First-principles data

We ran Tersoff (force field) on tetragonal BeO (P4_2/mnm) ((100) in-plane biaxial strain of +3%) and found that its energy relative to the unstrained cell is 20.10 meV/atom and its mean in-plane stress, positive in tension is 12.85 GPa.
We ran HSE06 on tetragonal La2Rh4FeAs3 (P-4m2) and found that its energy of formation is -1.09 eV/atom.
When SiSTe (P2/m) is calculated with LDA, the energy of formation is -0.34 eV/atom.
When Ti4PAsSb2 (P2/m) is calculated with r²SCAN, the mean distance from the Ti site to its 6 nearest neighbours is 2.677 Å.
We ran GLLB-SC on monoclinic As2Se3 (C2/m) (P = 1.5 GPa) and found that its mean electron mass is 0.16 m_e. Experiment gives As2Se3 (phase not stated) at ambient pressure an electron mass of 0.36 m_e.
We ran GW (G0W0@PBEsol) on monoclinic C4HN5 (P2_1/c) (uniaxial [100] strain of +1.5%) and found that its theoretical band gap is 6.64 eV.
When BaTiSb2 (Cmcm) is calculated with LDA (remark: doubtful: it includes the strain energy of another functional's geometry), the energy of formation is -0.64 eV/atom.
When 1T-NbS2 (-1.5% strain along the [0001] axis, no transverse cell relaxation) is calculated with mBEEF, the theoretical band gap is 0.00 eV. As measured, unstrained NbS2 (2H, P63/mmc) has a band gap of 0 eV (a metal, no gap).
When hexagonal ZnTe (P6_422) (under biaxial strain of -3% in the (10-10) plane, other dimensions fixed) is calculated with r²SCAN, the mean electron mass is 0.24 m_e. When unstrained ZnTe (F-43m) is measured, the electron mass is 0.124 m_e (conduction band edge).
When monoclinic Ta3SBr7 (Cm) is calculated with OFR2, the reflectance at 589 nm is 25.70 %, the refractive index at 589 nm is 3.007, the extinction coefficient at 589 nm is 0.364, the refractive index at 193 nm is 2.623 and the extinction coefficient at 193 nm is 1.397.
We ran HSE06 on orthorhombic IrCu2Al4 (Cmmm) and found that its density of states within about 0.2 eV of the Fermi level is 0.195 states/eV per atom, its Poisson's ratio (Hill average) is 0.240, its longitudinal speed of sound in a polycrystal is 6.129 km/s, its transverse speed of sound in a polycrystal is 3.587 km/s and its elastic Debye temperature is 486.2 K.
We ran BEEF-vdW on cubic Ta6PdPt (Pm-3) (+1.6% strain along the [111] axis, no transverse cell relaxation) and found that its density of states within about 0.2 eV of the Fermi level is 1.085 states/eV per atom, its energy relative to the unstrained cell is 4.034 meV/atom and its uniaxial stress, positive in tension is 4.642 GPa.
We ran OFR2 on tetragonal W2FeB2 (P4/mbm) and found that its energy of formation is -0.39 eV/atom.
We ran GGA-PBEsol on hexagonal close-packed Al ([0001]–[11-20] shear strain: +1.8%) (remark: doubtful: the k-mesh, or the interpolation on it, may be too coarse) and found that its energy relative to the unstrained cell is 0.260 meV/atom and its shear stress is 0.262 GPa.
We ran PBEsol+SOC on orthorhombic Fe2Pd3Ni3 (Pmmm) and found that its net moment is 1.15 μB/atom.
When tetragonal Cd5SeTe4 (I-4m2) is calculated with MACE-MPA-0 (machine-learned potential), the bulk modulus is 34 GPa.
We ran r²SCAN on hexagonal Rb4KNaAs2 (P-6m2) and found that its volume is 38.4 Å³/atom.
We ran GGA-PBEsol on cubic HfPd3 (Pm-3m) and found that its energy of formation is -0.90 eV/atom. Measurements on HfPd3 (P63/mmc) find a formation enthalpy of -354 kJ/mol (powder, direct synthesis calorimetry).
We ran GGA-PBEsol on cubic TaCo2 (Fd-3m) and found that its lattice constant a is 6.643 Å, its density is 13.54 g/cm³, its mean distance to the nearest neighbour is 2.484 Å, its shortest distance from Ta to its first shell of neighbours is 2.754 Å and its longest distance from Ta to its first shell of neighbours is 2.877 Å. When it is measured, a = 6.759 Å (MgCu2 type (C15), X-ray diffraction). When TaCo2 (α, MgZn2 type, P63/mmc) is measured, the density is 12.73 g/cm³ (X-ray density, X-ray diffraction).
When YAuSi (P63/mmc) is calculated with OFR2, the energy of formation is -0.89 eV/atom.
We ran HSE06 on orthorhombic Mg3MoN4 (Pmn2_1) ((010) in-plane biaxial strain of +0.75%) and found that its longest distance from Mo to its first shell of neighbours is 1.861 Å and its strain normal to the (010) plane is -0.651 %.
We ran r2SCAN+D3(BJ)-ATM+SOC on YPd4Cu2Si (R-3m) and found that its density of states within about 0.2 eV of the Fermi level is 0.439 states/eV per atom.
When tetragonal Rb2CaF2I2 (I4/mmm) is calculated with AK13 (remark: doubtful), the mean electron mass is 3.28 m_e.
We ran r²SCAN on orthorhombic Ni2In (Cmcm) and found that its density of states within about 0.2 eV of the Fermi level is 0.688 states/eV per atom.